Computed values

* Na₃Cd₄(112) surface in Immm: r²SCAN+rVV10 surface energy 0.3 J/m2
* Ce₂ThO₆ in Immm: r²SCAN density 8.12 g/cm³, energy above competing phases 7 meV/atom, cohesive energy 7.31 eV/atom
* Ca₇LaN₃ in P3m1: r²SCAN, from the optical spectrum plasma energy of the free electrons 2.37 eV
* AgZnGaS₃ in Cm: Boltzmann equation in r²SCAN share of the lattice thermal conductivity that is tunnelling between modes at 300 K by the Boltzmann equation in r2SCAN 3.00 %, ratio of the best direction's lattice thermal conductivity to the worst's at 300 K by the Boltzmann equation in r2SCAN 1.44, lattice thermal conductivity in its worst direction at 300 K by the Boltzmann equation in r2SCAN 2.58 W/(m K), mean width of the phonons, as a share of their frequency, at 300 K by the Boltzmann equation in r2SCAN 2.80 %, mean lattice thermal conductivity in r2SCAN at 300 K 3.15 W/(m K)
* CaPdBN in P4/nmm: r²SCAN density 5.27 g/cm³, energy above competing phases 21 meV/atom, states at Fermi level 0.09 per eV per atom
* double perovskite Ba₂YIrO₆: time-dependent LDA main peak of electron energy loss by TDDFT 27.1 eV
* Sr3Ag4Sb4 in Immm: a learned potential, harmonic, on a structure that the potential relaxed and DFT didn't lowest optical phonon at Γ (negative if imaginary) by a learned potential -13 cm⁻¹, highest phonon at Γ without the LO shift by a learned potential 162 cm⁻¹, lowest phonon among the waves that double the cell (negative if imaginary) by a learned potential -21 cm⁻¹, most imaginary phonon (negative, or 0 if there is none) by a learned potential -21 cm⁻¹, top of the phonon spectrum by a learned potential 165 cm⁻¹
* Ca₄ZnO₅(130) surface in I4: r²SCAN surface energy 0.7 J/m2
* Mg₄Nb₂O₉ in P3̄c1: r²SCAN+rVV10 bulk modulus 164 GPa
* Ti₄Al₃(213̄0) surface in P6/mmm: r²SCAN work function 4.0 eV
* CoTi₂S₄ in C2/m: r²SCAN formation energy -1.3 eV/atom
* CdGa₄Sb₄Se in R3m: HSE06 computed least direct gap 0.80 eV
* In₄SbAs₃(110) surface in P4̄3m: r²SCAN+rVV10 surface energy 0.6 J/m2
* Mg₂WPt₉(001) surface in P4/mmm: r²SCAN surface energy 2.1 J/m2
* Bi₆NbO₁₂ in R3̄: r²SCAN density 8.78 g/cm³, energy above competing phases 47 meV/atom, cohesive energy 4.39 eV/atom, states at Fermi level 0.50 per eV per atom
* Ca₃UO₆ in R3̄: r²SCAN volume 15 Å³/atom; vs experimental value: Ca3UO6 (P21): volume 14.16 Å³/atom (diffraction)
* ZnInAsSe in R3m: DD-r²SCANH with spin-orbit coupling computed band gap 1.1 eV
* Tl₂SeBr₄Cl₂ in I4/mmm: HSEsol formation energy -0.6 eV/atom
* GaAl₂N₃ in Cm: HSE06 computed least direct gap 4.68 eV, computed band gap with spin-orbit coupling 4.68 eV; vs experimental value: GaAl2N3 (alloy, P63mc): band gap 4.87 eV (film, optical transmittance and reflectance)
* Sb₂Te₂S in R3̄m: HSE06 computed least direct gap 0.50 eV
* Ag₂MgGeO₄ in Pc, temperature: 300: r²SCAN lattice thermal conductivity along c at 300 K by the Boltzmann equation in r2SCAN 0.75 W/(m K)
* CaSc2Te4 in C2/m, temperature: 300, bands: hse06, carriers: holes, doping: 19: strained cells' stresses (r²SCAN+rVV10) longitudinal modulus, as AMSET was given it 67 GPa
* Sr₂Sb₂O₇ weberite: an optimally tuned hybrid (PBE-based, with a spin-orbit correction) computed excess of the least direct gap over the band gap, by the optimally tuned hybrid 0.33 eV
* NaFe4As12 in Im-3: r²SCAN computed band gap 0.0 eV
* CaGeO₃ in P1̄: r²SCAN formation energy -2.5 eV/atom; vs experimental value: formation enthalpy -1280 kJ/mol (298 K, thermochemical tables)
* NbAs in Pnma: r²SCAN volume 18 Å³/atom; vs experimental value: NbAs (I41md): volume 17.39 Å³/atom (diffraction)
* beta-KSiH₃ in Pnma: r²SCAN+rVV10 volume 15 Å³/atom; vs experimental value: volume 16.26 Å³/atom (diffraction)
* BiHg₂I₂ in P1̄: r²SCAN+rVV10 net magnetic moment 0.0 μB/atom
* W₂BeB in Amm2: Ziman's formula (on r²SCAN's electron-phonon coupling, with PBEsol's spin-orbit correction) rise of the phonon-limited resistivity with temperature at 300 K in r2SCAN, with any correction for spin-orbit coupling 0.403 % per K
* Ag₃VO₄ in I4̄2m: r²SCAN density 6.01 g/cm³, energy above competing phases 37 meV/atom, cohesive energy 4.29 eV/atom
* titanite-type CaAlSiO₄F: r²SCANh computed band gap 7.1 eV
* SrSiF₆ in R3̄m: r²SCAN+rVV10 bulk modulus 78 GPa